Compound	Symmetry	Case	Method	Remark	Result	experimental value
hexagonal VSe	P6₃/mmc	uniaxially strained by -2% along [0001]	r2SCAN	not the ground state	mean density of states in a window of roughly ±0.2 eV centred on E_F 0.140 states/eV per atom; spin polarization near the Fermi level 19.26 %; max. atomic spin moment m_s 2.697 Bohr magnetons; strain-induced change in total energy 2.653 meV atom⁻¹; uniaxial stress σ (positive in tension) -2.115 GPa	-
monoclinic Ca₂AuCu₃	Cm	with the lattice vectors of Ca₂AuZn₃	r2SCAN	-	mean density of states in a window of roughly ±0.2 eV centred on E_F 0.377 states/eV per atom; ħω_p (directional average) 4.877 eV; ρ × λ (directional average) 15.56 10⁻¹⁶ Ω m²	-
TiGe	P213	-	PBEsol	-	average volume per atom 16 A^3/atom	-
tetragonal Li₂TlNO₄	I4̄2m	-	PBEsol	doubtful	hole effective mass m_h* harmonically averaged over directions 0.665 m0	-
tetragonal MgSc₂In	P4/mmm	-	r2SCAN	-	average volume per atom 22 A^3/atom	-
TaAu5	C2/m	+1.5% biaxial strain in the (001) plane	r2SCAN+D3(BJ)-ATM	-	mean density of states in a window of roughly ±0.2 eV centred on E_F 0.436 states/eV per atom; strain-induced change in total energy 4.172 meV atom⁻¹; mean in-plane stress (negative in compression) 2.572 GPa	-
Ag3BiSe4	C2/m	-	SevenNet-0 (machine-learned potential)	-	formation energy -0.1 eV atom⁻¹	-
monoclinic In₂Sc₃N₅	C2/m	-	PBEsol	-	average volume per atom 12 A^3/atom	-
In3Al3P5As	P3m1	-	LDA	-	hole effective mass m_h* harmonically averaged over directions 0.241 m0	-
HfZnGa2	P4/mmm	on the lattice of TiZnGa2	PBEsol	-	ρ_ab (phonon-limited, 300 K) 5.814 μΩ-cm; phonon-limited electrical resistivity ρ_c at 300 K 5.100 μΩ-cm; electron-phonon coupling constant λ 0.191; average distance an electron travels between collisions at 300 K 23.86 nm	-
tetragonal K₂ZnO₂	I4/mmm	-	PBEsol	without LO-TO splitting	ω_max(Γ) 756 cm^-1	-
Ti4C	Pm-3m	-	PET-MAD-S 1.6 (machine-learned potential)	-	average volume per atom 15 A^3/atom	-
Ba2Sn3O8	C2/m	-	r2SCAN+D3(BJ)-ATM	-	average volume per atom 16 A^3/atom	-
SrSb2SnO6	R3	-	HSE06	-	theoretical direct gap E_g,dir 4.218 eV	-
Nb5Si	Cmmm	-	PBEsol	-	softest optical mode frequency at q = 0 (negative if unstable) 90.92 cm^-1	-
trigonal Ba₂CaSe₃	P3̄m1	-	LDA	-	softest optical mode frequency at q = 0 (negative if unstable) 66.57 cm^-1	-
rhombohedral Pb₃SnSTe₃	R3m	-	LDA	-	theoretical direct gap E_g,dir 0.307 eV	-
monoclinic SrBiSe₃	C2/m	-	PET-OMat-S (machine-learned potential)	-	bulk elastic modulus 20 GPa	-
monoclinic Bi₂Se₃	C2/m	-	PET-MAD-S 1.6+D3(BJ) (machine-learned potential)	-	average volume per atom 29 A^3/atom	Bi2Se3 (R-3m): volume = 28.38 Å³/atom (diffraction)
monoclinic Sn₅Ge₄Pb₃	Cm	-	r2SCAN	-	average volume per atom 32 A^3/atom	-
monoclinic Ag₂B₂SeTe₃	C2	-	MACE-MPA-0 (machine-learned potential)	-	softest optical mode frequency at q = 0 (negative if unstable) 28.39 cm^-1	-
tetragonal Mg₂GeSiP₄	I4̄	-	HSE06	-	theoretical direct gap E_g,dir 2.099 eV	-
cubic ReSTe	F4̄3m	-	LAK	-	theoretical band gap 0.3 eV	-
hexagonal K₂CdZnP₂	P6̄m2	-	r2SCAN	-	formation energy -0.5 eV atom⁻¹	-
cubic MnCo	Pm3̄m	+1.2% (110) biaxial strain	r2SCAN	-	softest optical mode frequency at q = 0 (negative if unstable) 262.6 cm^-1	-
tetragonal Mg₂LaZn₂	I4/mmm	-3% (110) biaxial strain	TM	-	theoretical band gap 0.0 eV	-
CaAu2Sn2	P21/m	-	r2SCAN	-	formation energy -0.5 eV atom⁻¹	-
trigonal In₇SnPb	P312	-	HSE06	-	theoretical band gap 0.0 eV	-
trigonal WMoSi₂C₄	P3m1	-	HISS	-	average volume per atom 11 A^3/atom	-
L12 NbRh₃	-	-1% (111) biaxial strain	HSE06	-	theoretical band gap 0.0 eV	-
rhombohedral MgCdHg₃Se₅	R3m	-	r2SCAN	-	volumetric mass density 6.548 g/cc; average nearest-neighbor distance 2.642 Å; cell length a 4.340 Å; lattice constant c 52.85 Å; average Se-site bond length (4 nearest neighbors) 2.654 Å	-
rhombohedral Pb₂Se₃S	R3̄m	-	r2SCAN	-	average volume per atom 29 A^3/atom	-